Calculated properties

formula & space group & method & lowest direct bandgap of the r²SCAN bands used as model input [eV] & measured \\
\hline
SnBaLi$_2$Se$_4$ & I$\bar{4}$2m, no. 121 & r2SCAN & 2.08 & band gap = 2.18 eV (tetragonal) \\
spinel CdIn2O4 & Fd-3m & r2SCAN & 1.63 & - \\
SrMg2As2 & P-3m1 & r2SCAN & 2.28 & - \\
Ca$_3$PCl$_3$ perovskite & - & r2SCAN & 2.13 & - \\
MoWTe$_4$ & P$\bar{6}$m2, no. 187 & r2SCAN & 1.00 & - \\
Zn$_3$O$_2$S & Cmc2$_1$, no. 36 & r2SCAN & 1.81 & - \\
Li2MgSnSe4 & I-42m & r2SCAN & 2.01 & Li2MgSnSe4 (orthorhombic diamond-like, Pmn21): band gap = 2.62 eV (powder, 300 K, UV-vis-NIR diffuse reflectance) \\
CdSr$_2$As$_2$ & Cmc2$_1$, no. 36 & r2SCAN & 0.97 & - \\
Sn$_2$TeCl$_2$ & P$\bar{3}$m1, no. 164 & r2SCAN & 1.63 & - \\
chalcopyrite AlAgS$_2$ & - & r2SCAN & 2.65 & band gap = 3.13 eV (chalcopyrite) \\